{"formula": "MnLaLiTe3", "sg": "#182", "xc": "r²SCAN", "density [g/cm³]": 5.37, "cohesive energy [eV/atom]": 3.79}
{"formula": "Ni3CuO4", "sg": "#221", "xc": "r2SCAN+U", "largest atomic moment [μB]": 1.66, "magnetisation [T]": 0.00, "size of the spin polarisation at Fermi level [%]": 0.0}
{"formula": "YbLiSb", "sg": "#62", "xc": "r²SCAN", "net magnetic moment [μB/atom]": 0.00}
{"formula": "rock salt LaSb", "sg": "#225", "xc": "mBJ", "theoretical excess of the least direct gap over the band gap in mBJ [eV]": 0.39}
{"formula": "Mg2NBr", "sg": "#166", "xc": "r2SCAN+rVV10", "volume [Å³/atom]": 15.1}
{"formula": "Heusler SnTiRh2", "xc": "r²SCAN", "density [g/cm³]": 9.85, "energy above competing phases [meV/atom]": 16, "cohesive energy [eV/atom]": 5.41, "states at Fermi level [per eV per atom]": 0.99}
{"formula": "Be5Cl6F4", "sg": "#82", "xc": "HSE06", "theoretical least direct gap [eV]": 7.77}
{"formula": "RhNiCs2O6", "sg": "#15", "xc": "r2SCAN+U", "largest atomic moment [μB]": 1.01, "magnetisation [T]": 0.00, "lead of parallel spins over the best other order [meV per magnetic atom]": -21}
{"formula": "SnThBr6", "sg": "#2", "xc": "r2SCAN+rVV10", "density [g/cm³]": 5.56, "cohesive energy [eV/atom]": 3.88}
{"formula": "Mn2Co3Cu5S8", "sg": "#121", "xc": "r²SCAN", "formation energy [eV/atom]": -0.45}
{"formula": "Al3Y2Si2", "sg": "#12", "xc": "r²SCAN", "formation energy [eV/atom]": -0.57}
{"formula": "Ir2Mg3Sr", "sg": "#191", "xc": "r²SCAN", "volume [Å³/atom]": 20.7}
{"formula": "Mg2Li5B3N6", "sg": "#156", "xc": "HSE06", "theoretical band gap [eV]": 3.44}
{"formula": "MoV2Cl7", "sg": "#9", "xc": "r2SCAN+U+rVV10", "volume [Å³/atom]": 22.1}
{"formula": "AuPtTi2", "sg": "#139", "xc": "r²SCAN", "volume [Å³/atom]": 16.0}
{"formula": "CrLi4Se2Br3", "sg": "#164", "xc": "r2SCAN+rVV10", "remark": "the magnetic order is undecided", "largest atomic moment [μB]": 2.96, "magnetisation [T]": 0.18, "lead of parallel spins over the best other order [meV per magnetic atom]": 0.0}
{"formula": "Ru3CeSi2", "sg": "#191", "xc": "PBE", "net magnetic moment [μB/atom]": 0.00}
{"formula": "CdCu4Y", "sg": "#216", "xc": "r²SCAN", "theoretical band gap [eV]": 0.00}
{"formula": "V2RbHTe2", "sg": "#123", "xc": "r2SCAN+rVV10", "net magnetic moment [μB/atom]": 0.00}
{"formula": "ThMgS3", "sg": "#62", "xc": "r²SCAN", "theoretical band gap [eV]": 2.55}
{"formula": "RuSi4P4", "sg": "Cc", "xc": "HSE06", "theoretical band gap [eV]": 1.73, "experiment": "RuSi4P4 (P1): optical gap = 1.9 eV (at an unstated temperature, by diffuse reflectance)"}
{"formula": "Li3AgTe4F20", "sg": "I-4", "xc": "r2SCAN+D4", "volume [Å³/atom]": 13.9}
{"formula": "FeCoCsTe3", "sg": "#40", "xc": "r2SCAN+rVV10", "density [g/cm³]": 5.40, "energy above competing phases [meV/atom]": 65, "cohesive energy [eV/atom]": 3.48}
{"formula": "PdPb2I6", "sg": "#14", "xc": "HSE06", "theoretical band gap [eV]": 1.68}